Computed values

NbNa<sub>2</sub>RbO<sub>4</sub> [I-42m, no. 121] | r²SCAN | E<sub>form</sub> -2.39 eV/atom
Ta<sub>2</sub>O<sub>5</sub> [Pmmn, no. 59] | AM05 | theoretical smallest direct gap 2.932 eV [measured: Ta2O5 (Amm2): band gap 4.0 eV (powder, diffuse reflectance)]
BeHF [I2<sub>1</sub>2<sub>1</sub>2<sub>1</sub>, no. 24], biaxially strained by -3% in the (100) plane, cell otherwise fixed | r²SCANh | theoretical band gap 8.04 eV
SnHgPb<sub>2</sub>Se<sub>4</sub> [P2/m, no. 10] | r²SCAN | DOS near E<sub>F</sub> (about ±0.2 eV) 0.106 states/eV per atom
Ga<sub>2</sub>Ti<sub>6</sub>C [P4/mmm, no. 123] | HSE06 | DOS near E<sub>F</sub> (about ±0.2 eV) 0.636 states/eV per atom | shear modulus (VRH average) 88.09 GPa | Hill-averaged Young's modulus 220.2 GPa | C<sub>11</sub> 277.9 GPa | C<sub>12</sub> 85.31 GPa | C<sub>13</sub> 95.74 GPa
AsNO [P32], on the lattice of PNO | DD-RSH-CAM | theoretical smallest direct gap 5.574 eV
Hf4ZnAlC2 [P-6m2] | PBEsol | DOS near E<sub>F</sub> (about ±0.2 eV) 0.557 states/eV per atom | shear modulus (VRH average) 81.55 GPa | Hill-averaged Young's modulus 204.3 GPa | C<sub>11</sub> 286.5 GPa | C<sub>12</sub> 84.12 GPa | C<sub>13</sub> 65.71 GPa
AlGa<sub>4</sub>InNSb<sub>5</sub> [Cm, no. 8] | HSE06 | theoretical band gap 0.00 eV
ZrMg<sub>2</sub>O<sub>4</sub> [Pbam, no. 55] | PBEsol | ε(0) 18.9
Au<sub>2</sub>BeSiTe<sub>4</sub> [I-4, no. 82] | r²SCAN (remark: doubtful: two programs disagree under PBEsol) | c-axis κ<sub>lat</sub> at room temperature 0.371 W/mK
TaAg<sub>3</sub>SSe<sub>3</sub> [R3m, no. 160], -2.25% (0001) biaxial strain | r²SCAN | a 8.445 angstrom | unit cell dimension c 11.27 angstrom | mass density 5.535 g/cc | average nearest-neighbour interatomic distance 2.449 angstrom | minimum first-shell coordination distance d<sub>min</sub> of Ta 2.312 angstrom | distance from Ta to its farthest first-shell neighbor 2.474 angstrom
SiTe<sub>2</sub> [Ibam, no. 72], -0.75% (001) biaxial strain | vdW-DF-cx (remark: without LO-TO splitting) | ω<sub>max</sub>(Γ) 391 1/cm
RbTaF6 [Fm-3m], +2% uniaxial strain along [111] | GW (G0W0 from r²SCAN) | theoretical band gap 11.42 eV
YScGe2O7 [C2], -1.6% biaxial strain in the (001) plane | PBEsol | theoretical band gap 4.12 eV
Zn<sub>3</sub>Rh<sub>6</sub>NbHf<sub>2</sub> [Immm, no. 71], -0.75% strain applied along the [010] axis | MACE-MPA-0 (machine-learned potential) (remark: without LO-TO splitting) | ω<sub>max</sub>(Γ) 205 1/cm
BaMn2PbGe [Cmcm] | PBEsol (remark: not the ground state) | mass density 7.440 g/cc | average nearest-neighbour interatomic distance 2.730 angstrom | a 6.505 angstrom | cell length b 11.55 angstrom | unit cell dimension c 6.261 angstrom | mean Ge–neighbor distance (4 nearest neighbors) 2.466 angstrom
In2B3N5 [I-4m2] | r²SCAN0 | theoretical band gap 2.79 eV
Al<sub>3</sub>GaIn<sub>3</sub>P<sub>7</sub> [R3m, no. 160] | r²SCAN | mass density 3.727 g/cc | average nearest-neighbour interatomic distance 2.412 angstrom | a 3.996 angstrom | unit cell dimension c 68.80 angstrom | average P-site bond length (4 nearest neighbors) 2.452 angstrom
wurtzite MgSe [P63mc] | TASK | theoretical band gap 5.06 eV [measured: MgSe (zinc blende, F-43m): band gap 4.05 eV (300 K)]
PbGe [Pmma, no. 51] | PBEsol (remark: doubtful: it relaxed to a cell whose proportions differ from the given one's by over 8%) | volume 31.4 Å³ per atom
Cs2SrF4 [I4/mmm], +1% biaxial strain in the (001) plane | HSE06 | volume 24.7 Å³ per atom
Co3RuGeSi3 [R3] | PET-OMat-S (machine-learned potential) | E<sub>form</sub> -0.49 eV/atom
CdTaTi<sub>2</sub> [Fm-3m, no. 225] | PBEsol | volume 17.1 Å³ per atom
ordered AlP<sub>0.75</sub>Sb<sub>0.25</sub> [I-42m, no. 121] | PET-OMat-S (machine-learned potential) | κ<sub>l</sub>,avg (300 K) 24.45 W/mK | lattice thermal conductivity κ<sub>⊥</sub> (normal to c) at room temperature 26.34 W/mK | c-axis κ<sub>lat</sub> at room temperature 20.66 W/mK | Tr(κ<sub>L</sub>)/3 at room temperature with zero isotopic mass variance 24.76 W/mK
tetragonal GeO<sub>2</sub>, +1% (110) biaxial strain | PBEsol | volume 9.6 Å³ per atom [measured: unstrained GeO2 (P42/mnm): volume 9.20 Å³/atom (diffraction)]
PdRhO<sub>2</sub> delafossite, -2% strain applied along the [11-20] axis | PET-OMat-S (machine-learned potential) | lowest optical-branch frequency at the BZ center (negative for an imaginary mode) 132.2 1/cm
CuAuV<sub>2</sub> [P4mm, no. 99] | rev-vdW-DF2 | DOS near E<sub>F</sub> (about ±0.2 eV) 1.208 states/eV per atom | average band velocity magnitude at E<sub>F</sub> 2.303 10⁵ m/s
SnMoO<sub>4</sub> [P2<sub>1</sub>3, no. 198] | HSE06 | electron effective mass 5.38 m_0
ordered PbS<sub>0.125</sub>Se<sub>0.75</sub>Te<sub>0.125</sub> [Cmmm, no. 65] | HISS+SOC | theoretical smallest direct gap 0.258 eV
MgScHf [I4mm] | PBEsol | DOS near E<sub>F</sub> (about ±0.2 eV) 0.776 states/eV per atom | average band velocity magnitude at E<sub>F</sub> 2.746 10⁵ m/s | shear modulus (VRH average) 40.17 GPa | Hill-averaged Young's modulus 99.70 GPa | C<sub>11</sub> 126.9 GPa | C<sub>12</sub> 25.89 GPa
Y<sub>4</sub>CS<sub>2</sub> [Cmmm, no. 65] | optB88-vdW | DOS near E<sub>F</sub> (about ±0.2 eV) 0.543 states/eV per atom
antiperovskite GaCr<sub>3</sub>N | LDA | E<sub>form</sub> -0.44 eV/atom